First-principles data

According to PET-OMat-S (machine-learned potential), ScKO2 (R3m) has an average volume per atom of 14.1 A^3/atom.

At the DFT (PBEsol) level, AgLaMgP2 (P3m1) shows a ΔHf of -0.92 eV per atom.

According to HSE06 hybrid DFT, Hf3Co6Al2In (Immm) has a density of states N(E) averaged over approximately EF ± 0.4 eV of 0.440 states/eV per atom, a near-EF spin polarization of -30.72 % and a largest local magnetic moment (spin contribution) of 1.808 Bohr magnetons.

According to HSE06 hybrid DFT, ZnAuNiY (R3m) (ε_biax = +0.75% in the (0001) plane) has a density of states N(E) averaged over approximately EF ± 0.2 eV of 0.459 states/eV per atom, a mean Fermi velocity ⟨vF⟩ of 6.603 10⁵ m/s, a total energy per atom referenced to zero strain of 1.027 meV/atom and an average in-plane stress (σxx + σyy)/2 (tensile > 0) of 1.128 GPa.

At the SevenNet-0 (machine-learned potential) level, Pd3Cu5 (Cmmm) (+2.4% uniaxial strain along [001], other dimensions held) shows a total energy per atom referenced to zero strain of 4.350 meV/atom and a uniaxial stress (tension positive) of 4.248 GPa.

At the rev-vdW-DF2 level, N (C2/c) (-2% uniaxial deformation along [001]) shows a total energy per atom referenced to zero strain of 0.120 meV/atom and a uniaxial stress (tension positive) of -0.063 GPa.

At the DFT (PBEsol) level, Al5N2As3 (Imm2) shows a density of states N(E) averaged over approximately EF ± 0.2 eV of 0.057 states/eV per atom, a Hill shear modulus of 53.89 GPa, a Young's modulus (Voigt–Reuss–Hill average) of 137.6 GPa, a Poisson's ratio (Voigt–Reuss–Hill average) of 0.277, a longitudinal wave velocity of the polycrystalline aggregate of 6.745 km s⁻¹ and a polycrystalline transverse sound velocity of 3.746 km s⁻¹.

At the BEEF-vdW level, BaNa2S2 (I4/mmm) shows a C13 of 16.34 GPa, a C33 of 76.81 GPa, a C44 of 1.81 GPa, a Poisson's ratio (Voigt–Reuss–Hill average) of 0.378, a longitudinal wave velocity of the polycrystalline aggregate of 3.805 km s⁻¹ and a polycrystalline transverse sound velocity of 1.683 km s⁻¹.

According to rev-vdW-DF2, InZrY2N (P4/mmm) has a ΔHf of -1.05 eV per atom.

According to r2SCAN meta-GGA, AgRaSF (P4/nmm) has an electron effective mass m* of 0.31 mₑ.

According to DFT-LDA, Cu5Cr (P4/mmm) (at the lattice parameters of CrNi5) has a density of states N(E) averaged over approximately EF ± 0.2 eV of 0.492 states/eV per atom.

According to SevenNet-l3i5 (machine-learned potential), HfSnO3 (R3m) has a ΔHf of -2.54 eV per atom.

At the SevenNet-0 (machine-learned potential) level, CuAl (P6/mmm) (remark: without LO-TO splitting) shows a top zone-centre optical mode of 350 cm^-1.

At the DFT-LDA level, Hf3ScN2S2 (P3m1) shows a density of states N(E) averaged over approximately EF ± 0.2 eV of 0.368 states/eV per atom.

At the r2SCAN meta-GGA level, Co4RuWSi4 (Cmmm) shows a density of states N(E) averaged over approximately EF ± 0.4 eV of 0.804 states/eV per atom and an ω_max(Γ) of the simulation cell of 554.2 cm^-1.

At the DFT-LDA level, Sn2Pd (Fm-3m) shows a lowest zone-center optical phonon frequency (negative if imaginary) of 135.3 cm^-1.

At the r2SCAN meta-GGA level, ZnMgSi2Sb2P2 (C2) shows a ΔHf of -0.19 eV per atom.

At the r2SCAN meta-GGA level, W2SrO6 (C2/m) shows a lowest zone-center optical phonon frequency (negative if imaginary) of 110.2 cm^-1.

At the r2SCAN+rVV10 level, ordered Mg0.25Zn0.75Se (R3m) (remark: doubtful: it includes the strain energy of another functional's geometry) shows a ΔHf of -0.97 eV per atom.

According to r2SCAN+D4, RbO2Cl (Cmcm) (+5.4% [001]/[100] shear strain) has a total energy per atom referenced to zero strain of 1.129 meV/atom and a shear stress of 0.343 GPa.

At the AM05 level, SnHgF6 (R-3) shows a lowest zone-center optical phonon frequency (negative if imaginary) of 75.66 cm^-1.

According to HSE06 hybrid DFT, BaSrLaTaO6 (R3) has a calculated band gap Eg of 5.19 eV.

At the r2SCAN+D3(BJ) level, AsSe3S2F (P1) shows a static dielectric constant κ of 7.2.

At the r2SCAN meta-GGA level, InHfSc2C (P4/mmm) (+1% uniaxial deformation along [110]) shows a lowest zone-center optical phonon frequency (negative if imaginary) of 118.8 cm^-1.

At the r2SCAN meta-GGA level, GeS2 (Fdd2) (+1.5% [001]/[010] shear strain) shows a calculated direct gap Eg,dir of 2.890 eV.

According to DFT (PBEsol), Mo3RuCN (C2) has an average volume per atom of 11.8 A^3/atom.

At the DFT-LDA level, SnCa3S4 (P4/mmm) (remark: without LO-TO splitting) shows a top zone-centre optical mode of 274 cm^-1.

According to HSE06 hybrid DFT, Cs3AsO4 (P63) has an electron effective mass m* of 0.69 mₑ.

At the PET-MAD-S 1.6 (machine-learned potential) level, LaCuO2 (P63/mmc) (-0.5% biaxial strain in the (0001) plane) shows a total energy per atom referenced to zero strain of 0.445 meV/atom and an average in-plane stress (σxx + σyy)/2 (tensile > 0) of -0.794 GPa.

Measurements on unstrained NbLiO2 (P63/mmc) find a volume of 9.66 Å³/atom (diffraction). At the PET-OMat-S+D3(BJ) (machine-learned potential) level, layered NbLiO2 (-1% uniaxial deformation along [11-20]) shows an average volume per atom of 9.5 A^3/atom.

According to DFT (PBEsol), Al3WTi2 (Cmmm) has an average volume per atom of 15.4 A^3/atom.

According to SG4, Ga2In2P3Sb (Cmm2) has an average volume per atom of 24.5 A^3/atom.